We ran PBEsol on a neutral vacant Sr site (Va(Sr)) (22-fold site) in Sr2ScO3F (space group P4/nmm, No. 129) (calculated in a cell of 28 atoms) (remark: doubtful: the moment doesn't fit the electron count, so bands are partly filled on this k-mesh) and found that its total spin magnetic moment of the cell is 1.875 Bohr magnetons and its max. atomic spin moment m_s is 0.381 Bohr magnetons.
When a (100)-oriented surface of CrRu2 (space group C2/m, No. 12) (18.5 Å slab) is calculated with HSEsol (remark: doubtful: it includes the strain energy of another functional's geometry), the surface energy γ is 3.2 J/m².
When Mn3Co (space group I4/mmm, No. 139) is calculated with PBEsol (remark: doubtful), the formation energy is -0.1 eV per atom.
When NiSi2 (space group Fm-3m, No. 225) is calculated with MACE-MPA-0 (machine-learned potential), the volume is 13 Å3/atom. As measured, NiSi2 (Fm-3m) has a volume of 13.17 Å³/atom (diffraction).
When the (100) surface of InBi3Te4 (space group I4/mmm) (16.0 Å film) is calculated with HSE06 (remark: doubtful: it includes the strain energy of another functional's geometry), the surface energy γ is 0.2 J/m².
We ran N12 on NiCu8 (space group I4/mmm) and found that its DOS within ~0.2 eV of E_F is 0.293 states/eV per atom.
When BaLaNO (space group Pca21, No. 29) is calculated with r²SCAN, the direction-averaged hole mass m_h (harmonic mean) is 1.721 mₑ.
When a neutral vacant O site (Va(O)) in FeOBr (space group P2/c, No. 13) (24-atom simulation cell, with respect to the elemental phases) is calculated with HSE06 (remark: doubtful: it includes the strain energy of another functional's geometry), the defect formation enthalpy ΔH_f is 3.5 eV.
When a neutral vacant N site (Va(N)) (site 5 of 5) in Ga3Al3N5P (space group Pm, No. 6) (24-atom simulation cell, with respect to the elemental phases) is calculated with PBEsol, the defect formation enthalpy ΔH_f is 3.8 eV.
We ran r²SCAN on a neutral Pt vacancy (site 1 of 2) in CaPtP (space group Pmc21) (24-atom cell) and found that its average outward displacement of the defect's nearest neighbors is -0.003 Å and its largest host-atom relaxation distance is 0.243 Å.
We ran SCAN+rVV10 on a (10-10)-oriented surface of Mg2Ga (space group R32, No. 155) (9.2 Å slab) (remark: doubtful: it includes the strain energy of another functional's geometry) and found that its surface energy γ is 0.8 J/m².
When a two-dimensional crystal of P2S3 (space group Pmn21, No. 31) (number of layers: 3) is calculated with r2SCAN+D3(BJ), the E_vac − E_CBM is 3.7 eV.
We ran PBEsol on the (10-10) surface of Ti6CuGa2 (space group P-62m) (18.8 Å film) and found that its DOS within ~0.2 eV of E_F is 1.272 states/eV per atom.
We ran PET-OMat-S (machine-learned potential) on CsAcTe2 (space group R-3m, No. 166) and found that its formation energy is -1.5 eV per atom.
When a (100)-oriented surface of Ca2In3 (space group Fdd2, No. 43) (10.8 Å slab) is calculated with MS-PBEl (remark: doubtful: it includes the strain energy of another functional's geometry), the surface energy γ is 0.7 J/m².
When a sheet of In2TeSe (space group P-3m1) (1 layer) is calculated with r2SCAN+rVV10, the electron effective mass m* is 0.19 mₑ.